DFT results

Within DFT-PBEsol, SnZnO$_3$ (C2/m, monoclinic) is found to have a conduction-band effective mass of 0.14 mₑ.
Within DFT-HSE06, the neutral oxygen vacancy (V$_{\mathrm{O}}$) (site 4 of 8) in Ti$_2$ZrHfO$_8$ (Pm, monoclinic) (calculated in a cell of 24 atoms) is found to have a calculated widest DOS gap near the Fermi level E$_F$ of 3.725 eV and a calculated energy gap between occupied and unoccupied states of 0.982 eV.
Within DFT-PBE, iridium-site platinum (Pt$_{\mathrm{Ir}}$) in A15 IrTi$_3$ (1/8 substitution) is found to have a ΔE$_{sub}$ of -0.3 eV.
Within DFT-r2SCAN, V2CoNiSi2 (P-4m2) (remark: doubtful) is found to have a DOS near E$_F$ (about ±0.4 eV) of 0.529 states/eV per atom and a spin polarisation of the electronic states near the Fermi level of 78.14 %.
LuScSbBi (R3m, rhombohedral) was studied in PET-OMAD-S (machine-learned potential), where its bulk modulus K equals 56 GPa.
Within DFT-PBEsol, SnHgTi$_2$ (Pmmm, orthorhombic) is found to have a DOS near E$_F$ (about ±0.2 eV) of 0.795 states/eV per atom and a mean Fermi velocity ⟨v$_F$⟩ of 2.909 10⁵ m/s.
CuCoV (010) (Imm2, orthorhombic) (7.0 Å thin film) was studied in DFT-PBEsol, where its mean NN distance equals 2.406 Å, its slab thickness d between the centres of the outermost atoms equals 5.423 Å and its shortest interatomic distance d$_{min}$ equals 2.332 Å.
L12 Pd$_3$Ti (111) (6.7 Å thin film) was studied in MEAM (force field), where its γ$_{surf}$ equals 2.0 J m-2.
The (010) surface of In2GaSb3 (Imm2) (13.5 Å film) was studied in PBE+D3, where its ionisation energy equals 4.4 eV.
Within DFT-r2SCAN, Al$_2$BiLaO$_6$ (P4/mmm, tetragonal) (remark: doubtful) is found to have a conduction-band effective mass of 0.73 mₑ.
Within DFT-PBE, a neutral silicon interstitial (Si$_{\mathrm{i}}$) in GeSi$_5$ (P$\bar{1}$, triclinic) (calculated in a cell of 24 atoms) is found to have a largest displacement of a host atom of 1.465 Å.
Within PET-OMAD-S+D3(BJ) (machine-learned potential), Sn$_2$GeSe$_6$ (R$\bar{3}$, rhombohedral) is found to have an E$_{form}$ of -0.3 eV atom⁻¹.
NiPtFe (P1, triclinic) was studied in DFT-PBE, where its DOS near E$_F$ (about ±0.4 eV) equals 0.978 states/eV per atom, its spin polarisation of the electronic states near the Fermi level equals -50.74 % and its maximum local spin moment equals 2.928 Bohr magnetons.
NiCu$_4$Al$_5$ (C2/m, monoclinic) was studied in DFT-PBE, where its mass per unit volume equals 5.369 g/cm3, its mean NN distance equals 2.454 Å, its lattice parameter a equals 12.01 Å, its unit-cell parameter b equals 4.053 Å, its cell length c equals 6.841 Å and its β (conventional cell) equals 123.7 degrees.
The neutral aluminum vacancy (V$_{\mathrm{Al}}$) (site 1 of 4) in Al$_4$Te$_2$SeS (P3m1, trigonal) (vs. pure elements, 32 atoms/cell) was studied in MACE-MPA-0 (machine-learned potential) (remark: doubtful: it includes the strain energy of another functional's geometry), where its formation energy E$_f$ equals 1.4 eV.
SnGe (F-43m) was studied in DFT-PBE, where its lattice parameter a equals 6.206 Å, its mass per unit volume equals 5.318 g/cm3, its mean NN distance equals 2.687 Å and its average nearest-neighbor distance around Ge (CN = 4) equals 2.687 Å.
Within DFT-PBE, titanium-site zirconium (Zr$_{\mathrm{Ti}}$) in Mo$_6$TaTi (P4/mmm, tetragonal) (1/4 substitution) is found to have a lattice parameter a of 4.508 Å, a cell length c of 6.378 Å, an avg. dopant–NN distance (8 neighbors) of 2.787 Å and a relative variation of the volume per atom of 0.980 %.
chalcopyrite GaAgS$_2$ (110) (I$\bar{4}$2d, tetragonal) (4.0 Å thin film) was studied in HSE06@PBE, where its electron affinity (EA) equals 3.5 eV.
Within SCAN, B2 AlSc is found to have a DOS near E$_F$ (about ±0.4 eV) of 0.448 states/eV per atom.
Within DFT-PBEsol, Pt$_2$TaSc (010) (Amm2, orthorhombic) (7.3 Å thin film) is found to have an electron work function of 4.1 eV.
Mg3ZnSe2S2 (Cm) was studied in DFT-PBE, where its excess enthalpy over a mechanical mixture of Cm Mg$_3$ZnSe$_4$ and Cm Mg$_3$ZnS$_4$ equals 9.499 meV/atom.
Nitrogen-site chlorine (Cl$_{\mathrm{N}}$) (site 2 of 2) in Ti$_4$CN$_3$ (Pmmm, orthorhombic) (with 16.7% chlorine) was studied in LAK, where its DOS near E$_F$ (about ±0.4 eV) equals 0.399 states/eV per atom.
CuAgS (Cmcm, orthorhombic) was studied in DFT-PBE, where its calculated E$_g$ equals 0.2 eV. As measured, CuAgS (room-temperature orthorhombic (beta), Cmc21) has a band gap of 1.25 eV (powder, 300 K, diffuse reflectance).
Within DFT-PBE, BaSrHf2O6 (Cmmm) is found to have a Debye temperature Θ$_D$ from the average sound velocity of 479.0 K.
NaLiAl2O4 (C2221) was studied in DFT-r2SCAN, where its E$_{form}$ equals -2.9 eV atom⁻¹.
Hf3NbTi4Si8 (Pmm2) was studied in DFT-PBE, where its DOS near E$_F$ (about ±0.4 eV) equals 0.570 states/eV per atom.
Oxygen-site nitrogen (N$_{\mathrm{O}}$) in WBaO$_4$ (C2/c, monoclinic) (1/16 substitution) was studied in DFT-PBEsol (remark: doubtful: it relaxed to a cell whose proportions differ from the given one's by over 8%), where its ΔE$_{sub}$ equals 5.2 eV.
Within DFT-PBE, TiTaSi$_2$ (100) (Cmmm, orthorhombic) (5.4 Å thin film) (remark: doubtful) is found to have a DOS near E$_F$ (about ±0.2 eV) of 0.892 states/eV per atom.
Within optB88-vdW, selenium-site chlorine (Cl$_{\mathrm{Se}}$) (site 1 of 2) in Ti$_3$Se$_2$Te$_4$ (P3m1, trigonal) (1/8 substitution) is found to have a DOS near E$_F$ (about ±0.4 eV) of 0.490 states/eV per atom.
Within PET-OMat-S (machine-learned potential), a neutral niobium interstitial (Nb$_{\mathrm{i}}$) in MoNbSe$_4$ (P$\bar{6}$m2, hexagonal) (vs. pure elements, 24 atoms/cell) (remark: doubtful: it includes the strain energy of another functional's geometry) is found to have a formation energy E$_f$ of 1.2 eV.
Within DFT-PBEsol, NaLiCr2F8 (Immm) is found to have a bulk modulus K of 48 GPa.
Within DFT-PBEsol, Ta substituting for Mo (next to 8 Mo) in Mo3Re (P4/mmm) (8.33% Ta) is found to have a DOS near E$_F$ (about ±0.4 eV) of 0.774 states/eV per atom.